formula & symmetry & case & theory & remark & result & experiment \\
\hline
TiVRh & P2/c & -1.5% biaxial strain in the (001) plane & r2SCAN meta-GGA & - & density of states within about 0.4 eV of the Fermi level 0.956 states/eV per atom; energy relative to the unstrained cell 5.660 meV/atom; mean in-plane stress, positive in tension -4.240 GPa & - \\
intermetallic TiNbRu$_{2}$Co$_{2}$ & Imm2, no. 44 & biaxially strained by +1.5% in the (010) plane & HSE12s & - & volume 13.7 Å³ per atom & - \\
intermetallic AgAl$_{3}$ & Pmmn, no. 59 & - & MS-B86bl & - & density of states within about 0.2 eV of the Fermi level 0.291 states/eV per atom & - \\
Lu5Cu4Al & P4/mmm & - & PET-OMat-S (machine-learned potential) & without LO-TO splitting & highest zone-center phonon frequency 237 cm⁻¹ & - \\
Li3AsO4 & P-43n & - & HSE06 hybrid DFT & - & calculated smallest direct gap 5.967 eV & - \\
Ag$_{2}$CdSiTe$_{4}$ & Aem2, no. 39 & - & PET-OMat-S (machine-learned potential) & - & transverse speed of sound in a polycrystal 1.463 km/s; elastic Debye temperature 153.0 K & - \\
magnesium cadmium tin oxide (MgCdSn$_{2}$O$_{4}$) & Pmm2, no. 25 & - & r2SCAN+rVV10 & doubtful: it includes the strain energy of another functional's geometry & formation energy -1.62 eV per atom & - \\
intermetallic YbMn$_{2}$Pb$_{2}$ & I4/mmm, no. 139 & - & DFT (PBEsol) & not the ground state & lowest optical phonon at the zone centre (negative if imaginary) 47.80 cm⁻¹ & - \\
intermetallic RhPb$_{2}$ & Fm$\bar{3}$m, no. 225 & - & DFT (PBEsol) & - & volume 23.7 Å³ per atom & RhPb2 (I4/mcm): volume 21.64 Å³/atom (diffraction) \\
tantalum phosphide (TaP) & I4$_{1}$md, no. 109 & biaxially strained by +1.5% in the (100) plane & DFT-LDA & - & volume 15.4 Å³ per atom & - \\
aluminum iridium oxide (Al$_{3}$IrO) & R$\bar{3}$c, no. 167 & - & OFR2 & - & density of states within about 0.2 eV of the Fermi level 0.271 states/eV per atom & - \\
intermetallic Nb$_{2}$PtPd$_{3}$ & Pmm2, no. 25 & - & DFT (PBEsol) & - & calculated band gap 0.00 eV & - \\